formula & space group & case & theory & remark & average volume per atom [Å³ per atom] & experimental value \\
\hline
CrWN2 & P-6m2 & -1.5% biaxial strain in the (0001) plane & PET-OMat-S (machine-learned potential) & - & 9 & - \\
rock salt SnP & Fm$\bar{3}$m, No. 225 & - & PET-MAD-S 1.6 (machine-learned potential) & - & 21 & - \\
B1 ZrC & - & - & PBE & - & 13 & volume = 12.98 Å³/atom (298 K, diffraction) \\
BaHf₂O₆Sr & P4/mmm, tetragonal & -0.8% biaxial strain in the (110) plane & PBEsol & - & 14 & - \\
SiO2 & Ama2 & -2% biaxial strain in the (100) plane & Vashishta (force field) & - & 14 & unstrained SiO2 (P3121): volume = 12.58 Å³/atom (diffraction) \\
monoclinic In$_{5}$N$_{2}$P$_{3}$ & Cm, No. 8 & (11$\bar{2}$0) in-plane biaxial strain of -3% & PBEsol & - & 20 & - \\
monoclinic ordered Ge$_{0.125}$Si$_{0.875}$ & Pm, No. 6 & - & GFN1-xTB (tight binding) & - & 22 & - \\
Fe8Co7Pt & P4/mmm & - & SevenNet-l3i5 (machine-learned potential) & - & 11 & - \\
orthorhombic Pd$_{3}$Nb$_{2}$S$_{8}$ & Pbam, No. 55 & (001) in-plane biaxial strain of -2.25% & PET-OMat-S (machine-learned potential) & - & 21 & - \\
monoclinic In$_{3}$P$_{2}$As & Cm, No. 8 & Cm configuration, 44% heteroatomic pairs & PBEsol+D3 & - & 26 & - \\
orthorhombic HfTi$_{3}$Se$_{5}$O$_{3}$ & Pmm2, No. 25 & at 6 gigapascals & PBEsol & - & 18 & - \\
Ta3Nb3C4N2 & Pm & - & PET-OMAD-S (machine-learned potential) & - & 12 & - \\
LaAlO3 & C2/m & - & MACE-MPA-0 (machine-learned potential) & - & 14 & LaAlO3 (Pm-3m): volume = 11.11 Å³/atom (diffraction) \\
orthorhombic TaVS$_{5}$ & Pmm2, No. 25 & at 9 gigapascals & LDA & - & 18 & - \\
monoclinic Pb$_{3}$Sn$_{3}$S$_{5}$Se & Cm, No. 8 & (001) in-plane biaxial strain of -4.5% & r2SCAN & - & 26 & - \\
orthorhombic Ga$_{3}$AlPAs$_{3}$ & Amm2, No. 38 & uniaxial strain ∥ [010]: +0.8% & PBE & - & 23 & - \\
trigonal MgCd$_{2}$O$_{3}$ & P$\bar{3}$m1, No. 164 & (0001) in-plane biaxial strain of +2% & MACE-MPA-0 (machine-learned potential) & - & 13 & - \\
trigonal ordered Ga$_{0.5}$Al$_{0.5}$N & P3m1, No. 156 & (0001) in-plane biaxial strain of -0.8% & PET-OMat-S (machine-learned potential) & - & 11 & - \\
orthorhombic HfNiSi$_{2}$ & Pmn2$_{1}$, No. 31 & - & PBEsol & - & 14 & - \\
orthorhombic HgTlTe & Pnma, No. 62 & - & optB88-vdW & - & 33 & - \\
rock salt BaTe & Fm$\bar{3}$m, No. 225 & uniaxial strain ∥ [001]: +3.6% & LDA & - & 42 & unstrained BaTe (Fm-3m): volume = 42.62 Å³/atom (diffraction) \\
cubic V & Im$\bar{3}$m, No. 229 & at 20 gigapascals & PBE & - & 12 & V (Im-3m) at ambient pressure: volume = 13.86 Å³/atom (diffraction) \\
orthorhombic TiW$_{2}$NbC$_{4}$ & Pmm2, No. 25 & at 5 gigapascals & PBEsol & - & 10 & - \\
rhombohedral AuGaNI & R3m, No. 160 & - & LDA & doubtful: it relaxed to a cell whose proportions differ from the given one's by over 8% & 19 & - \\
rhombohedral ScTiO$_{3}$ & R$\bar{3}$c, No. 167 & - & PBEsol & - & 11 & - \\
rhombohedral Al$_{8}$C$_{3}$N$_{4}$ & R$\bar{3}$m, No. 166 & at 10 gigapascals & PBE & - & 11 & Al8C3N4 (R-3m) at ambient pressure: volume = 10.93 Å³/atom (diffraction) \\
monoclinic Se & P2$_{1}$/c, No. 14 & (001) in-plane biaxial strain of -0.5% & MACE-MPA-0+D3(BJ) (machine-learned potential) & - & 31 & unstrained Se (P21/c): volume = 30.28 Å³/atom (diffraction) \\
trigonal GeZnO$_{2}$ & P3m1, No. 156 & - & PBE & doubtful & 16 & - \\
trigonal MgZn$_{2}$O$_{3}$ & P3m1, No. 156 & - & PBEsol & - & 12 & - \\
cubic HfCo$_{2}$ & Fd$\bar{3}$m, No. 227 & - & optB88-vdW & doubtful & 13 & volume = 13.68 Å³/atom (diffraction) \\
Cu2O & R-3m & - & PET-OMat-S (machine-learned potential) & doubtful: it relaxed to a cell whose proportions differ from the given one's by over 8% & 23 & Cu2O (Pn-3m): volume = 12.96 Å³/atom (diffraction) \\
ScInN2 & P3m1 & +1.2% biaxial strain in the (0001) plane & PBE & - & 15 & - \\